Calculated properties

antiperovskite Ti3InC
functional: r2SCAN meta-GGA
density of states within about 0.2 eV of the Fermi level: 0.631 states/eV per atom

bcc elemental tantalum, (001)-plane biaxial strain: +0.5%
functional: CHGNet 0.3.0 (machine-learned potential)
volume: 18 Å³/atom
experimental value: unstrained Ta (Im-3m): volume 18.01 Å³/atom (diffraction)

CsCl-type YZn, -1.5% uniaxial deformation along [001]
functional: DFT-LDA
calculated band gap: 0.0 eV
experimental value: unstrained YZn (Pm-3m): band gap 0 eV (a metal, no gap)

hexagonal LaPt5 (space group P6/mmm)
functional: DFT-LDA
volume: 18 Å³/atom
experimental value: volume 18.42 Å³/atom (diffraction)

hexagonal WVC2 (space group P-6m2)
functional: r2SCAN meta-GGA
remark: without LO-TO splitting
highest zone-center phonon frequency: 734 cm-1

WC-type molybdenum monophosphide, +0.8% uniaxial deformation along [0001]
functional: AM05
resistivity times mean free path, ρλ (in the basal plane): 12.37 10⁻¹⁶ Ω m²
resistivity times mean free path, ρλ (along c): 8.907 10⁻¹⁶ Ω m²
energy relative to the unstrained cell: 1.136 meV/atom
uniaxial stress, positive in tension: 3.267 GPa

tetragonal NbRuRhCu (space group P4mm), same cell size and shape as NbRuRhAl
functional: r2SCAN meta-GGA
resistivity times mean free path, ρλ (in the basal plane): 10.85 10⁻¹⁶ Ω m²
resistivity times mean free path, ρλ (along c): 33.85 10⁻¹⁶ Ω m²

cubic YPtAs (space group F-43m)
functional: PET-OMAD-S (machine-learned potential)
formation energy: -1.1 eV/atom